compound & symmetry & system & experiment & theory & result \\
\hline
Au12In3Ga & P4/mmm & - & - & r2SCAN & interband ε2 (3 eV) 7.2; interband ε2 (5 eV) 5.1 \\
MgAgAu2Zn2 & P-3m1 & - & - & r2SCAN & nearest neighbours (Au–Zn) 2.61 Å; nearest neighbours (Mg–Ag) 2.82 Å \\
ScIr6Ga5 & Cmmm & - & - & r2SCAN & interband ε2 (3 eV) 15; interband ε2 (5 eV) 9.9 \\
MgTe & P4/nmm & - & MgTe (P63mc): formation enthalpy = -208 kJ/mol, or -1.08 eV/atom (powder, tabulated experimental enthalpy); MgTe (phase not stated): cohesive energy = 2.86 eV per atom (heats of formation); MgTe (wurtzite, P63mc): density = 3.86 g/cm³ (calculated density) & r2SCAN+rVV10 & energy above hull 96 meV/atom; cohesive energy 3.09 eV/atom; density 4.01 g/cm³; formation energy with spin-orbit coupling -0.924 eV/atom \\
Sc6Ru5As & Immm & - & - & r2SCAN & field gradient Vzz (As) -1.09 ×10²¹ V/m²; field gradient's asymmetry (As) 0.24; quadrupole coupling size (As) 8.22 MHz; highest NQR line (As) 4.15 MHz \\
FeCuGe & P4/nmm & - & - & r2SCAN + SOC & spin magnetisation 0.67 T \\
C13H19N3O2 & P21 & - & - & r2SCAN+rVV10 & mean Bader charge (C) 0.21 e; mean Bader charge (H) 0.03 e; mean Bader charge (O) -1.09 e; mean Bader charge (N) -0.40 e \\
La6BiSb5 & C2/m & - & - & r2SCAN+rVV10 & bulk modulus 56 GPa \\
InTc3O12 & R3c & - & - & r2SCAN & calculated band gap 3.92 eV \\
CeCu3Cr4O12 & Im-3 & - & - & r2SCAN+U & electrons per atom (filled shells, Cr 3d) 4.1; band centre from the Fermi level (filled shells, Cr 3d) -3.02 eV; electrons per atom (filled shells, O 2p) 4.9; band centre from the Fermi level (filled shells, O 2p) -4.23 eV \\
Cs2NaZrI6 & C2/m & - & - & r2SCAN+rVV10 & nearest neighbours (Zr–I) 2.91 Å; nearest neighbours (Na–I) 3.07 Å; nearest neighbours (Cs–I) 3.85 Å \\
MgB4 & Pnma & - & - & r2SCAN & r2SCAN gap without the coupling 0.45 eV \\
YFe4B & P6/mmm & - & - & r2SCAN & nearest neighbours (Fe–B) 2.11 Å; nearest neighbours (Fe–Fe) 2.49 Å; nearest neighbours (Y–B) 2.93 Å; nearest neighbours (Y–Fe) 2.93 Å \\
Gd2CuZnAs2O2 & P-4m2 & 155Gd Mössbauer effect & - & r2SCAN & isomer shift against a source in SmPd3 (Gd) 0.51 mm/s; quadrupole coupling (Gd) 5.52 mm/s; field gradient Vzz (Gd) 12.6 ×10²¹ V/m²; field gradient's asymmetry (Gd) 0.03 \\
Cs2SrIrO6 & Fm-3m & - & - & HSE06 & calculated band gap 0.00 eV \\
CdAs2 & Pna21 & - & - & r2SCAN+rVV10 & volume 27.1 Å³ per atom \\
PbBeSiO4 & Cm & - & - & r2SCAN & electrons per atom (filled shells, O 2p) 5.1; band centre from the valence band top (filled shells, O 2p) -2.75 eV \\
LaYSc2 & Amm2 & - & - & r2SCAN & electrons per atom (filled shells, Sc 3d) 1.7; band centre from the Fermi level (filled shells, Sc 3d) -0.74 eV \\
Ti4CBi2N & P-3m1 & - & - & r2SCAN & nearest neighbours (Ti–N) 2.13 Å; nearest neighbours (Ti–C) 2.17 Å; nearest neighbours (Ti–Bi) 3.00 Å \\
Na2GaCrF8 & Cmmm & - & - & r2SCAN + SOC & orbital moments (spins along b, Cr) -0.027 μB; orbital moments (spins along a, Cr) -0.029 μB \\
BaIrZnGa2 & P4/mmm & - & - & r2SCAN & absorption of a small sphere in water (400 to 700 nm) 9.5 μm²/μm³; absorption of a small sphere in water (700 to 1350 nm) 3.6 μm²/μm³ \\
MgMn3F8 & Pm-3m & - & - & r2SCAN+U & mean spins with what they induce (Mn) 5 μB \\
Ta3FeB7 & Cmcm & - & - & r2SCAN & formation energy -0.61 eV per atom \\
Ti5RuIr4 & P4/mmm & - & - & r2SCAN & interband ε2 (0.5 eV) 61; interband ε2 (0.75 eV) 32; interband ε2 (1 eV) 23; interband ε2 (1.25 eV) 16; interband ε2 (1.5 eV) 15; interband ε2 (2 eV) 17 \\